Calculated properties

In the lab, YN (Fm-3m) shows a volume of 14.50 Å³/atom (diffraction). Calculations on rock-salt YN with GGA-PBEsol yield a volume per atom of 14.3 Å³ per atom.
Calculations on Zr6Al2GaC3 [C2/m] with GGA-PBEsol yield a volume per atom of 16.8 Å³ per atom.
With HSE, we obtain for Cd4Mg2Se5Te [P3m1] (at 0.5 GPa) a volume per atom of 28.9 Å³ per atom.
In the lab, unstrained BaF2 (Fm-3m) shows a volume of 19.86 Å³/atom (diffraction). With PET-OMat-S (machine-learned potential), we obtain for cubic BaF2 [Fm-3m] (+1.6% biaxial strain in the (110) plane) a volume per atom of 21.1 Å³ per atom.
Measurements on CdO (Fm-3m) find a volume of 12.94 Å³/atom (diffraction). With HSE, we obtain for B1 CdO a volume per atom of 13.0 Å³ per atom.
With r²SCAN, we obtain for ZrTa3O6 [R-3] a volume per atom of 14.0 Å³ per atom.
With OFR2, we obtain for Ba2InPO6 [Fm-3m] a volume per atom of 12.3 Å³ per atom.
Calculations on Ba2Mg2As2O [I4/mmm] with MACE-MPA-0 (machine-learned potential) yield a volume per atom of 23.9 Å³ per atom.